Computed values

PET-OMat-S (machine-learned potential) gives TaNb₃Pt [Cm, no. 8] a Hill shear modulus of 58.59 GPa, a VRH-averaged elastic modulus E of 159.2 GPa, a highest zone-center phonon frequency of the computed cell of 225.5 cm⁻¹, an enthalpy of mixing ΔH_mix from the C2/m end members Nb₄Pt and Ta₄Pt of -3.410 meV per atom, a Poisson's ratio (Voigt–Reuss–Hill average) of 0.359 and a polycrystalline longitudinal elastic wave velocity vl of 4.642 km s⁻¹.

GAM gives HfAs₂O₆F₂ [P3̄m1, no. 164] a calculated band-gap energy of 4.0 eV.

r2SCAN+D3(BJ) predicts that BaZrSe₃ [Cmmm, no. 65] has a calculated direct gap Eg,dir of 0.559 eV.

DFT (PBEsol) gives Ta₃In [Cmmm, no. 65] (remark: without LO-TO splitting) a highest optical phonon frequency at Γ of 176 cm⁻¹.

r2SCAN meta-GGA predicts that ordered Cd₀.₆Mg₀.₄S₀.₈Te₀.₂ [R3m, no. 160] has a mass per unit volume of 4.063 g/cc, an average distance from each atom to its closest neighbor of 2.521 angstrom, a cell parameter a of 4.202 angstrom, a c lattice constant of 51.46 angstrom and a Mg-site bond length averaged over the 4 nearest neighbours of 2.571 angstrom.

HSE06 hybrid DFT gives LiScNiSi [F4̄3m, no. 216] (ε_biax = +2.4% in the (001) plane, all other strains zero) (remark: without LO-TO splitting) a highest optical phonon frequency at Γ of 438 cm⁻¹.

SevenNet-l3i5 (machine-learned potential) gives η-AuSn₄ [Ccce, no. 68] (biaxial ε∥ = +0.8%, (010) plane) a mean atomic volume of 26 Å3/atom. In the lab, unstrained AuSn4 (Aea2) shows a volume of 24.84 Å³/atom (diffraction).

PET-OMat-S (machine-learned potential) gives K3In2Br5 [I4/mmm] (+1.12% shear strain between [110] and [001]) (remark: without LO-TO splitting) a highest optical phonon frequency at Γ of 127 cm⁻¹.